formula & symmetry & system & theory & remark & result & measured \\
\hline
Al$_{2}$CoIr & - & (110) surface slab, about 8 Å thick, with titanium in place of the outermost aluminum & DFT-PBE & - & work function φ 4.64 eV & - \\
Sn$_{4}$Au$_{3}$InCu$_{4}$ & P4mm & Pd-for-Au substitution (Pd$_\text{Au}$) (site 3 of 3), 1 in every 6 substituted & DFT-PBEsol & doubtful: it includes the strain energy of another functional's geometry & substitutional energy -0.19 eV & - \\
alpha-cristobalite SiO$_{2}$ & P4$_{3}$2$_{1}$2 & - & r2SCAN+D4 & - & calculated smallest direct gap 6.267 eV & SiO2 (P42/mnm): optical gap = 8.75 eV (single crystal, 290 K, optical absorption threshold) \\
MgSc2V2Cd & Cmmm & - & PET-OMat-S (machine-learned potential) & - & heat of formation 0.11 eV/atom & - \\
ordered Hf$_{0.5}$Zr$_{0.5}$SeTe & P2/m & 2D sheet, N = 2 layers & DFT-PBE & - & electronic density of states near the Fermi level (within about 0.2 eV) 0.185 states/eV per atom & - \\
Al4In2Te3Se3 & - & sheet & HSE06@PBE & doubtful & electron affinity (EA) 3.42 eV & - \\
ordered HfNCl$_{0.5}$Br$_{0.5}$ & R3m & 2D sheet, N = 2 layers & DFT (LDA) & doubtful & electron affinity (EA) 4.20 eV & - \\
Ni2P & P-62m & (10-10) surface, 20.1 Å film & DFT (LDA) & doubtful: it includes the strain energy of another functional's geometry & γ$_{surf}$ 1.68 J m-2 & - \\
1T-PtSe$_{2}$ & - & P-for-Se substitution (P$_\text{Se}$), 16.7% P substitution & rev-vdW-DF2 & doubtful: the average over energy may be far from the value at the Fermi level itself, and can even change the other way & electronic density of states near the Fermi level (within about 0.4 eV) 0.257 states/eV per atom & - \\
Ge$_{5}$Si & P$\bar{3}$m1 & In-for-Ge substitution (In$_\text{Ge}$) (site 3 of 5), 3.33% In substitution & DFT-r2SCAN & - & calculated energy gap between occupied and unoccupied states 0.000 eV & - \\
CdPbSeTe & R3m & - & DFT-PBEsol & - & lowest zone-centre optic mode frequency (negative when imaginary) 60.50 cm^-1 & - \\
ordered W$_{0.25}$Mo$_{0.75}$Se$_{2}$ & P$\bar{6}$m2 & Sc-for-Mo substitution (Sc$_\text{Mo}$) (site 2 of 2), 1 in every 9 substituted & PBE+D3(BJ) & - & substitutional energy -0.10 eV & - \\
La4HfTi3O14 & R-3m & - & MACE-MPA-0 (machine-learned potential) & - & Voigt–Reuss–Hill shear modulus 84.25 GPa; E$_{Hill}$ 218.5 GPa; highest Gamma-point phonon wavenumber of the calculated cell 695.4 cm^-1; mixing enthalpy with respect to Fd$\bar{3}$m La$_{2}$Ti$_{2}$O$_{7}$ and Fd$\bar{3}$m La$_{2}$Hf$_{2}$O$_{7}$ 0.563 meV/atom; Poisson's ratio (Voigt–Reuss–Hill average) 0.297; polycrystalline longitudinal elastic wave velocity v$_{l}$ 6.854 km s⁻¹ & - \\
rutile SnO$_{2}$(110) & - & film thickness 13.5 Å & DFT-PBEsol & - & electron affinity (EA) 6.72 eV & SnO2 (P42/mnm): electron affinity = 4.8 eV \\
PtSnS$_{3}$Se & Pm & 2D sheet, layer number N = 1 & DFT (LDA) & doubtful & valence band maximum below the vacuum level 6.32 eV & - \\
NiAs-type CrSb(10$\bar{1}$0) & - & film thickness 13.7 Å & WC & - & magnetic moment per atom 1.38 Bohr magnetons per atom & - \\
BiCaS$_{2}$F & P4/nmm & 2D sheet, N = 2 layers & PBE+D3(BJ) & doubtful: the k-points may have missed a band edge, or a crossing of bands & electron affinity (EA) 4.38 eV & - \\
AlBP$_{2}$ & R3m & neutral B vacancy (V$_\text{B}$), 28-site supercell & DFT-PBEsol & - & average outward relaxation of the first-neighbor shell around the defect -0.299 Å; largest atomic shift in the host crystal 1.731 Å & - \\
MgZnCl4 & P-4m2 & Li substituting for Mg, 1 in 4 & r2SCAN+D3(BJ) & - & substitutional energy 3.20 eV & - \\
CdCl2-type NiI$_{2}$ & R$\bar{3}$m & 2D sheet, N = 3 layers & DFT-PBEsol & not the ground state & maximum site-projected spin moment 1.252 μB & - \\
In4AlGaAs6 & Cm & - & HSE06+D4 & - & calculated energy gap 0.86 eV & - \\
NiCo$_{2}$Si$_{6}$(110) & Immm & film thickness 9.2 Å & DFT (LDA) & - & average nearest-neighbor distance ⟨d$_{NN}$⟩ 2.277 Å; vertical distance between the film's topmost and bottommost nuclei 7.574 Å; shortest interatomic distance 2.253 Å & - \\
ordered Ge$_{1.5}$Sn$_{1.5}$N$_{4}$ & Pm & - & DFT-PBEsol & - & mass per unit volume 5.662 g/cm3; average nearest-neighbor distance ⟨d$_{NN}$⟩ 1.894 Å; length of lattice vector a 8.396 Å; b-axis lattice constant 3.248 Å; lattice parameter c 8.426 Å; cell angle beta (conventional cell) 118.9 degrees & - \\
In$_{3}$PSb$_{2}$ & Cm & neutral P vacancy (V$_\text{P}$), 30-site supercell & PBEsol+D3 & doubtful & total spin moment per cell 0.132 μB; maximum site-projected spin moment 0.021 μB & - \\